AsNa₃Se₃ (P2₁3) by DFT-PBEsol => calculated min. direct gap 1.992 eV
BeCPbTe (I2₁2₁2₁) by DFT-r2SCAN => theoretical density 6.112 g/cm3, average nearest-neighbour interatomic distance 2.131 Å, cell length a 4.543 Å, unit cell dimension b 5.196 Å, lattice parameter c 16.38 Å, average Pb-site bond length (2 nearest neighbors) 2.347 Å
CaI₆LaNa (P312) by DFT-PBE => atomic volume 43.5 Å^3/atom
shcherbinaite (vanadium(V) oxide), +1% biaxial strain in the (100) plane, other dimensions held by DFT-PBE => conduction-band effective mass 3.11 mₑ
W2MoIrO8 (Cmm2) by DFT-PBEsol => density of states within about 0.4 eV of the Fermi energy 0.513 states/eV per atom
CdCuO₄Zn₂ (Pm) by MACE-MPA-0 (machine-learned potential) => compression modulus 112 GPa
Hf₃N₈Si₃ (Pm), on the lattice of Ge3Si3N8 by HSE06@PBE => calculated bandgap 2.62 eV
half-Heusler MnPdSb, spins ferromagnetic by DFT (LDA) => formation enthalpy -0.06 eV/atom
Al₂CuIrSc₄ (R-3m), +1% biaxial strain in the (0001) plane by DFT-PBE => calculated bandgap 0.00 eV
β′-AgZn, +0.75% shear strain between [001] and [110] by PET-MAD-S 1.6 (machine-learned potential) => strain energy E_s 0.180 meV per atom, σ_shear 0.477 GPa
CNNbTa (Pmm2), -1.2% biaxial strain in the (010) plane by DFT-PBEsol => atomic volume 10.8 Å^3/atom
CsNaTe (P4/nmm), on the lattice of CsNaSe by GW (G₀W₀@PBE) => calculated min. direct gap 3.707 eV
MoO₆Te (P4/mbm), at 15 GPa by DFT-r2SCAN (remark: doubtful) => harmonic average of the effective mass of holes over crystal directions 1.776 mₑ
beta-FeB (Pnma), +1% biaxial strain in the (001) plane by DFT-PBE => magnetic moment per atom 0.59 Bohr magnetons per atom [experimental value: unstrained FeB (FeB type, Pnma): saturation moment per atom = 0.56 μB (bulk magnetic measurements)]
K2PbSnO3 (C2), -1% biaxial strain in the (001) plane by DFT-PBEsol => strain energy E_s 0.937 meV per atom, average in-plane normal stress (+ tensile, − compressive) -0.560 GPa
ZnGa₂S₄ (zinc thiogallate) (P1) by DFT-PBEsol (remark: doubtful) => average nearest-neighbour interatomic distance 2.287 Å
SnGe3Se4 (Pm), +1.5% uniaxial strain along [010] by rev-vdW-DF2 => strain energy E_s 0.830 meV per atom, σ (uniaxial, tension positive) 0.725 GPa
CdI2-type platinum diselenide, -2% biaxial strain in the (0001) plane by PBE+D3(BJ) => atomic volume 19.6 Å^3/atom [experimental value: unstrained PtSe2 (P-3m1): volume = 20.18 Å³/atom (diffraction)]
InCuO (Cmme) by rSCAN => density of states within about 0.4 eV of the Fermi energy 0.151 states/eV per atom
CrCsF₆Rb (Cmcm) by PBE+U => formation enthalpy -2.98 eV/atom
ZrCoH₃ (zirconium cobalt hydride) (Cmcm) by rSCAN => calculated bandgap 0.00 eV
AlAs₃Ga₂ (Imm2), -0.8% biaxial strain in the (001) plane by DFT-PBEsol (remark: without LO-TO splitting) => highest Γ-point phonon frequency 361 cm⁻¹
AlBN₂ (C2) by GW (G₀W₀@PBEsol) => calculated bandgap 4.03 eV
lonsdaleite silicon by GFN1-xTB (tight binding) => Hill-averaged shear modulus G_H 44.56 GPa, Young's modulus E in the Hill approximation 113.3 GPa, elastic stiffness constant C11 150.3 GPa, elastic stiffness constant C12 54.04 GPa, elastic stiffness constant C13 41.55 GPa, elastic stiffness constant C33 170.9 GPa [experimental value: Si (Fd-3m): shear modulus = 68.9 GPa; Si (phase not stated): Young's modulus = 166.3 GPa (297 K, constituent phase in melt-infiltrated SiC/SiC composite)]